Simulation summary

| formula | space group | case | functional | remark | result | measured |
|---|---|---|---|---|---|---|
| Ta2Nb5 | C2/m | neutral Nb-on-Ta antisite, 28-atom cell, Nb-rich | DFT-PBEsol | - | formation energy -0.01 eV | - |
| Ga4NAs2Sb | I-4 | Te substituting for Sb, 1 in 4 | DFT-HSE06 | - | calculated widest gap near the Fermi level 0.265 eV; calculated gap between filled and empty levels 0.000 eV | - |
| VW5N6 | P-6m2 | C substituting for N (site 1 of 3), 1 in 24 | rMS-RPBEl | doubtful: it includes the strain energy of another functional's geometry | substitution energy -0.93 eV | - |
| ordered Mg0.4Cd0.6S0.4Se0.6 | Cm | (010) slab, t_film = 6.3 Å | DFT-HSE06 | - | ionization energy 6.48 eV | - |
| Ag1 La5 Zn4 | P4/mmm | (110) slab, t_film = 7.9 Å | DFT-r2SCAN | doubtful: the cells may differ in a second way, such as a distortion that only some of them made, so their differences needn't come from the stated change | surface energy 0.85 J/m2 | - |
| tetragonal YNbO4 | I41/a | - | PBEsol0 | - | calculated widest gap near the Fermi level 6.314 eV; calculated gap between filled and empty levels 6.314 eV | YNbO4 (monoclinic fergusonite, C2/c): band gap 4.55 eV (powder, UV-vis diffuse reflectance) |
| Ra$_{2}$YOsO$_{6}$ | I4/mmm | neutral Y antisite on the Ra site, simulation box of 40 atoms | DFT-HSE06 | not the ground state | calculated widest gap near the Fermi level 1.572 eV; calculated gap between filled and empty levels 0.000 eV; net spin moment of the cell 11 μB; largest spin moment on one atom 2.040 μB | - |
| Mn2FeAl3 | P4/mmm | (110) surface, 8.0 Å film | DFT-HSE06 | doubtful | work function 4.67 eV | - |
| In2 Pt1 Y6 | P-62m | neutral O(i), supercell size: 27 atoms | DFT (LDA) | - | density of states within about 0.4 eV of the Fermi level 1.210 states/eV per atom | - |
| Au3 Ge1 La1 | Cm | - | DFT-r2SCAN | - | density of states within about 0.2 eV of the Fermi level 0.408 states/eV per atom | - |
| Al4 Mo1 | I4/m | (101) slab, t_film = 12.4 Å | DFT (LDA) | doubtful: it includes the strain energy of another functional's geometry | surface energy 1.79 J/m2 | - |
| Ba3 Mg2 Zn1 | P4/mmm | - | DFT-PBEsol | - | lowest optical phonon at the zone centre (negative if imaginary) 49.81 cm⁻¹ | - |
| ordered In0.8Al0.2As0.2Sb0.8 | Cm | - | DFT-r2SCAN | - | lattice constant c 18.61 Å; density 5.325 g/cm³; mean distance to the nearest neighbour 2.719 Å; mean distance from In to its 4 nearest neighbours 2.796 Å | - |
| Ba3 Cu2 Si4 | C2/m | - | DFT-PBEsol | - | formation energy -0.40 eV/atom | - |
| Cl2 H2 Mn1 O1 | Pnma | (100) slab, t_film = 13.3 Å | HSE12 | - | net magnetic moment 0.83 μB/atom | - |
| L12 Ag3In | - | Ni(Ag), 16.7% Ni-doped | WC | - | density of states within about 0.4 eV of the Fermi level 0.396 states/eV per atom | - |
| MgTa4Rh5 | P4/mmm | - | DFT-PBEsol | - | lowest optical phonon at the zone centre (negative if imaginary) 46.07 cm⁻¹ | - |
| S2 Sn1 | I-42d | - | DFT-r2SCAN | - | lattice constant a 5.898 Å; lattice constant c 9.932 Å | - |
| Al5 Ta1 Ti4 | P2/m | - | DFT-PBEsol | - | formation energy -0.38 eV/atom | - |
| BiSbTe3 | - | neutral Te vacancy (next to 3 Bi and 3 Sb) in a sheet, 20-atom cell | DFT-PBEsol | - | ionization energy 4.59 eV | - |
| ordered In0.5Ga0.5P | P3m1 | (11-20) slab, t_film = 6.0 Å | DFT-r2SCAN | - | electron affinity 4.38 eV | - |
| MgTa2O6 | P42/mnm | Cd substituting for Ta, 1 in 8 | SCAN+rVV10 | doubtful: the moment doesn't fit the electron count, so bands are partly filled on this k-mesh | calculated widest gap near the Fermi level 3.032 eV; calculated gap between filled and empty levels 0.000 eV | MgTa2O6 (P42/mnm): optical gap 4.28 eV (at an unstated temperature, from the absorption edge in transmission, on a single crystal) |
| B2 CoAl | - | Cd(Al), on 1 of 16 sublattice sites | DFT-r2SCAN | - | substitution energy 2.70 eV | - |
| Be1 Cl4 Cu2 | I-42m | neutral Cu(i), supercell size: 35 atoms | BEEF-vdW | - | net spin moment of the cell 0.999 μB; largest spin moment on one atom 0.153 μB | - |
| Ca2CoPtN | P4/mmm | neutral N vacancy, 30-atom cell | r²SCAN+rVV10 | doubtful: the cells may be in different spin or electronic states, so their differences needn't come from the stated change | density of states within about 0.4 eV of the Fermi level 0.474 states/eV per atom | - |
| Ag1 Au1 Cr1 Pd1 | Pmmm | - | SevenNet-l3i5 (machine-learned potential) | - | bulk modulus 123 GPa | - |
| K4HgP2 | R-3m | (11-20) surface, 5.6 Å film | DFT-r2SCAN | - | ionization energy 2.08 eV | - |
| Ba2Ag6In | P-3m1 | - | PET-MAD-S 1.6 (machine-learned potential) | - | volume 25.0 Å³/atom | - |
| ordered InSe0.75S0.25 | R3m | Pb(In) (site 1 of 4), on 1 of 16 sublattice sites | rVV10 | - | substitution energy 1.12 eV | - |
| Pd7 Pt3 | C2/m | (100) slab, t_film = 20.6 Å | MS-PBEl | - | density of states within about 0.2 eV of the Fermi level 1.850 states/eV per atom | - |
| W2Mo13 | P-1 | - | EAM (force field) | - | volume 15.7 Å³/atom | - |
| Ge2 Sn1 | I41/amd | (001) slab, 9.0 Å layer with hydrogen surface passivation | DFT (LDA) | - | electron affinity 3.71 eV | - |